Calculated properties

r2SCAN+U run on CeMoO3 [R3c] finished: theoretical density = 7.02 g cm⁻³, ΔE vs. competing phases = 37 meV/atom
PET-MAD, anharmonic (SCPH), static frequency at 300 K, on a structure that the potential relaxed and DFT didn't run on NaCuTe [P4/nmm], temperature: 300 finished: static ω(Γ) of the lowest optical branch at T = 300 K (SCPH, MLIP) = 32 cm⁻¹
HSE06+D3 run on BaHgSiTe4 [I-4] finished: computed bandgap energy = 0.64 eV
DFT-PBE run on SmRh5 [F-43m] finished: atomic volume = 16.8 Å³/atom
DFT-PBE run on Cs2RbLaF6 [P21/c] finished: formation energy = -3.29 eV/atom
DFT-r2SCAN run on BaYb4O5 [R-3m] finished: magnetic moment per atom = 0.07 μ_B/atom
DFT-r2SCAN run on Cs2InGaTe4 [I-42m] finished: atomic volume = 39.4 Å³/atom
DFT-r2SCAN run on Rb2Sr2Ir2O9 [P3] finished: maximum local magnetic moment = 1.00 μ_B, magnetization = 0.00 T, magnetic energy difference ΔE = E_other − EFM (lowest-energy other order) = -84 meV per magnetic atom
DFT-PBE run on Cs2AgIrCl6 [Fm-3m] finished: theoretical density = 4.68 g cm⁻³, ΔE vs. competing phases = 34 meV/atom, E_coh per atom = 3.12 eV/atom
DFT-r2SCAN run on VBO4 [R-3] finished: magnetic moment per atom = 0.00 μ_B/atom
DFT-PBE run on LaCuAs [P63/mmc] finished: formation energy = -0.94 eV/atom
DFT-r2SCAN run on Th2Fe17 [R-3m] finished: theoretical density = 8.75 g cm⁻³, ΔE vs. competing phases = 13 meV/atom, E_coh per atom = 4.79 eV/atom, density of states at the Fermi level = 0.63 per eV per atom
DFT-HSE06 run on BaXeF8 [P422] finished: computed bandgap energy = 4.69 eV
DFT-r2SCAN run on ScPt2Ge [Pnma] finished: theoretical density = 12.53 g cm⁻³, ΔE vs. competing phases = 34 meV/atom, E_coh per atom = 5.83 eV/atom, density of states at the Fermi level = 0.33 per eV per atom
DFT-r2SCAN run on AuInPb [R-3m] finished: theoretical density = 11.01 g cm⁻³, E_coh per atom = 3.04 eV/atom, density of states at the Fermi level = 0.37 per eV per atom
r2SCAN+rVV10 run on NaSn3SbTe5 [R3m] finished: magnetic moment per atom = 0.00 μ_B/atom
r2SCAN+rVV10 run on VIBr2 [Ama2] finished: atomic volume = 30.5 Å³/atom
r2SCAN+rVV10 run on Ba(ClO4)2 (barium perchlorate) [Fddd] finished: formation energy = -0.82 eV/atom; vs observed: Ba(ClO4)2 (phase not stated): formation enthalpy -194.3 kcal/mol, or -0.766 eV/atom (298 K)
optB86b-vdW run on TlBiF4 [I41/amd] finished: formation energy = -2.26 eV/atom
DFT-r2SCAN run on La3Pt2Sn3 [Cmcm] finished: magnetic moment per atom = 0.08 μ_B/atom
DFT-PBE run on Zr9Ni11 [I4/m] finished: atomic volume = 16.1 Å³/atom; vs observed: volume 16.13 Å³/atom (diffraction)
DFT-HSE06 run on Ba2SnOS3 [Ama2] finished: computed lowest direct bandgap = 3.15 eV
r2SCAN+U run on Li10Ni27Sn3O40 [P1] finished: theoretical density = 5.99 g cm⁻³, ΔE vs. competing phases = 16 meV/atom
DFT-PBE run on CaO2H2 [P-3m1] finished: formation energy = -1.89 eV/atom; vs observed: formation enthalpy -985.2 kJ/mol, or -2.042 eV/atom (portlandite, 298.15 K)